Simulation summary

HSE06 predicts that CsAlF3 (space group Fm-3m) has a theoretical direct band gap of 5.35 eV.

HSEsol predicts that Sc2BrCl2 (space group C2/m) has a theoretical direct band gap of 1.21 eV and a calculated density of 3.15 g/cc.

HSE06 gives CrPdRbF$_6$ (space group F$\bar{4}$3m) a theoretical direct band gap of 4.12 eV and a calculated density of 4.29 g/cc.

HSE06 predicts that Ag$_2$KPS$_4$ (space group I$\bar{4}$2m) has a theoretical direct band gap of 2.64 eV.

r2SCAN+rVV10 predicts that SnMgNa$_2$Se$_4$ (space group P2/m) has a theoretical direct band gap of 0.49 eV.

HSE06 gives HgCaBa$_2$O$_4$ (space group P4/mmm) a theoretical direct band gap of 2.34 eV.

HSE06 gives AgNaC$_2$ (space group P4/mmm) a theoretical direct band gap of 2.62 eV.

r2SCAN+rVV10 predicts that K3NaP6 (space group F222) has a theoretical direct band gap of 0.77 eV.

r2SCAN+rVV10 predicts that V$_2$Mn$_2$Mg$_3$O$_8$ (space group C2/m) has a theoretical direct band gap of 1.06 eV.

HSE06 predicts that Mg$_3$CaGeN$_4$ (space group Cm) has a theoretical direct band gap of 2.33 eV.

HSEsol gives AuBeCsS$_2$ (space group Cmme) a theoretical direct band gap of 1.88 eV, a theoretical SOC-corrected band gap of 1.70 eV, a calculated density of 5.69 g/cc and a decomposition energy (negative if stable) of 19 meV per atom.

r2SCANh predicts that trilithium heptaphosphide (Li$_3$P$_7$) (space group R3m) has a theoretical direct band gap of 2.92 eV, a calculated density of 1.89 g/cc and a decomposition energy (negative if stable) of 65 meV per atom.

HSE06 gives Ge$_3$TeSe$_2$ (space group R3m) a theoretical direct band gap of 0.20 eV.

HSE06 gives ZrHf$_2$N$_4$ (space group Cmcm) a theoretical direct band gap of 0.97 eV.

r²SCAN gives Tc$_2$Nb$_2$Ba$_3$O$_{12}$ (space group P4/mmm) a theoretical direct band gap of 0.68 eV.

r2SCAN+U gives MnHPO$_4$ (space group C2/c) a theoretical direct band gap of 4.51 eV.

HSE06 gives LiHfPdGa (space group F-43m) a theoretical direct band gap of 1.82 eV and a calculated density of 9.76 g/cc.

HSE06 gives SnCuNaS$_3$ (space group Cmcm) a theoretical direct band gap of 0.49 eV.

HSE06 predicts that HgYCsSe$_3$ (space group Cmcm) has a theoretical direct band gap of 2.34 eV. In the lab, it shows an optical gap of 2.54 eV (orthorhombic, single crystal, (001) face).

HSE06 predicts that Bi$_3$La$_3$Cs$_2$F$_{20}$ (space group Fmm2) has a theoretical direct band gap of 6.54 eV, a theoretical SOC-corrected band gap of 5.39 eV, a calculated density of 6.01 g/cc and a decomposition energy (negative if stable) of 2 meV per atom.

HSE06 gives LiK$_2$BO$_3$ (space group C2) a theoretical direct band gap of 5.41 eV, a calculated density of 2.49 g/cc and a decomposition energy (negative if stable) of -11 meV per atom. In the lab, it shows a density of 2.5 g/cm³ (single crystal, calculated from the measured cell, X-ray diffraction).

HSE06 predicts that Mn$_2$BaSb$_2$ (space group I4/mmm) has a theoretical direct band gap of 1.08 eV. As measured, it has a band gap of 0.41 eV (tetragonal ThCr2Si2-type, four-probe electrical resistivity).

HSE06 predicts that KAlO2 (space group Ima2) has a theoretical direct band gap of 5.47 eV, a calculated density of 2.80 g/cc and a decomposition energy (negative if stable) of 11 meV per atom.

r2SCAN+rVV10 gives ReK$_2$I$_2$Cl$_4$ (space group I4/mmm) a theoretical direct band gap of 1.88 eV.

r2SCAN+U predicts that monoclinic AgF8W (space group P21, No. 4) has a theoretical direct band gap of 0.92 eV.

HSE06 predicts that BaLaAlTiO6 (space group F-43m) has a theoretical direct band gap of 4.43 eV.

HSE06 predicts that RbNiSe$_2$H (space group Pnma) has a theoretical direct band gap of 2.11 eV.

HSE06 predicts that TlScS2 (space group P63/mmc) has a theoretical direct band gap of 2.86 eV.

HSE06 predicts that KMnF5 (space group P4/mmm) has a theoretical direct band gap of 3.77 eV.

HSE06 predicts that Cd$_3$Tl$_2$Te$_4$ (space group Ibam) has a theoretical direct band gap of 1.17 eV.

r2SCAN+U predicts that RbBaNiO3 (space group Cmce) has a theoretical direct band gap of 1.97 eV.

HSE06 gives K$_3$As$_{11}$ (space group C2) a theoretical direct band gap of 2.25 eV.